[hybrid DFT (HSE06)] K2ZnTe2 (space group P-4m2): calculated band gap = 1.54 eV; vs lab value: K2ZnTe2 (Ibam): band gap 3.0 eV (powder, optical)
[hybrid DFT (HSE06)] orthorhombic As2TeSe2 (space group #31): calculated band gap = 2.18 eV; vs lab value: As2TeSe2 (amorphous): optical gap 1.0 eV (298 K, glass; edge at 15% transmission, 0.178 cm thick (absorption about 8 cm-1), optical transmission)
[hybrid DFT (HSE06)] tetragonal KLiZnS2 (space group #119): calculated band gap = 3.67 eV
[hybrid DFT (HSE06)] cubic thallic oxide (space group #206): calculated band gap = 0.22 eV; vs lab value: band gap 1.4 eV
[hybrid DFT (HSE06)] triclinic AgMnF6 (space group #2): calculated band gap = 2.32 eV
[DD-r2SCANH with spin-orbit coupling] Na5AgO4 (space group C2/m): calculated band gap = 3.98 eV
[hybrid DFT (HSE06)] tetragonal Sr3Y2O6 (space group #139): calculated band gap = 4.08 eV
[DFT (r2SCAN)] tetragonal CaMnFeGe2 (space group #119): calculated band gap = 0.00 eV
[DFT (r2SCAN)] half-Heusler YNiBi (space group F-43m): calculated band gap = 0.31 eV
[hybrid DFT (HSE06)] monoclinic CaGeTe2 (space group #6): calculated band gap = 1.34 eV
[evGW0] Sr3As4 (space group Fdd2): calculated band gap = 1.42 eV
[hybrid DFT (HSE06)] monoclinic Y2O2(O2) (space group #12): calculated band gap = 5.74 eV
[DD-r2SCANH] hexagonal LiHo3GeS7 (space group #173) (remark: 4f levels left out): calculated band gap = 3.35 eV
[DD-r2SCANH with spin-orbit coupling] tetragonal CuZn2GaTe4 (space group #121): calculated band gap = 1.51 eV
[hybrid DFT (HSE06)] Bi2MgO6 (space group P42/mnm): calculated band gap = 1.04 eV; vs lab value: band gap 1.8 eV (powder, optical band gap)
[DFT (r2SCAN)] orthorhombic Hf4BN2 (space group #63): calculated band gap = 0.00 eV
[hybrid DFT (HSE06)] Li2In(HPO4)(PO4) (space group P21): calculated band gap = 6.14 eV
[hybrid DFT (HSE06)] monoclinic Ba9Cu2Zn4O14 (space group #12): calculated band gap = 3.31 eV
[hybrid DFT (HSE06)] tetragonal Cs2MgF4 (space group #139): calculated band gap = 8.45 eV
[hybrid DFT (HSE06)] CaLuCuS3 (space group Cmcm): calculated band gap = 2.29 eV
[hybrid DFT (HSE06)] orthorhombic CsPOS2 (space group #71): calculated band gap = 4.12 eV
[evGW0] zinc aluminate spinel: calculated band gap = 7.59 eV
[DFT (r2SCAN)] rhombohedral K3Cu3P2 (space group #166): calculated band gap = 1.45 eV
[r2SCAN+rVV10] tetragonal HgBeTe2 (space group #122): calculated band gap = 1.45 eV